DFT results

At the AM05+U level, tetragonal Sr3Zr2O7 [No. 139] shows a theoretical minimum direct band gap of 3.336 eV.
At the HSE06@PBE level, tetragonal yttrium orthophosphate (YPO4) [No. 141] (cell parameters taken from YAsO4) shows a theoretical minimum direct band gap of 7.267 eV. In the lab, unstrained YPO4 (I41/amd) shows an optical gap of 8.55 eV (powder, 7 K, exciton peak in VUV luminescence excitation spectrum).
According to GLLB-SC, monoclinic YGaAl4N6 [No. 8] ((100) plane strained biaxially by +4.5%) has a theoretical minimum direct band gap of 4.271 eV.
At the rev-vdW-DF2 level, Sn2SSe [Pmn21] (+3% biaxial strain in the (010) plane) shows a theoretical minimum direct band gap of 1.020 eV.
According to PBE0@PBE, 1:2 ordered perovskite barium magnesium niobate (ε_[0001] = -1.2%, uniaxial) has a theoretical minimum direct band gap of 5.557 eV.
At the GW (G0W0 from LDA) level, trigonal Ga2AlP3 [No. 156] shows a theoretical minimum direct band gap of 2.751 eV.
At the HSEsol level, rhombohedral Rb3CuO2 [No. 167] (shear strain of +2.25% between the [0001] and [11-20] directions) shows a theoretical minimum direct band gap of 2.905 eV.
At the PBEsol+D3 level, orthorhombic HgZn4Se4Te [No. 44] ((001) plane strained biaxially by +1.2%) shows a theoretical minimum direct band gap of 0.658 eV.
At the HSE06@PBE level, monoclinic Mg2CdGe3O6 [No. 8] (external pressure of 3 GPa) shows a theoretical minimum direct band gap of 2.712 eV.
At the HSE06@PBE level, PbZn3Se2Te2 [Cm] (-2.4% biaxial strain in the (010) plane) shows a theoretical minimum direct band gap of 1.992 eV.
At the DFT (PBE) level, zinc blende gallium(III) nitride shows a theoretical minimum direct band gap of 1.779 eV. Experiment gives GaN (F-43m) a band gap of 3.28 eV (zinc blende, direct).
At the hybrid DFT (HSE06) level, InGa3Se4 [P3m1] shows a theoretical minimum direct band gap of 1.439 eV.
According to GW (G0W0 from PBEsol), LiH [P63/mmc] has a theoretical minimum direct band gap of 5.065 eV.
At the GW (G0W0 from PBE) level, trigonal GeSi5 [No. 156] ((0001) plane strained biaxially by +0.75%) shows a theoretical minimum direct band gap of 1.819 eV.
At the WC level, cubic ZrCoSb [No. 216] (cell parameters taken from ZrCoBi) shows a theoretical minimum direct band gap of 1.645 eV.
According to HSE06@PBE, tetragonal K3ZnH5 [No. 140] ((100) plane strained biaxially by +1.5%) has a theoretical minimum direct band gap of 4.835 eV.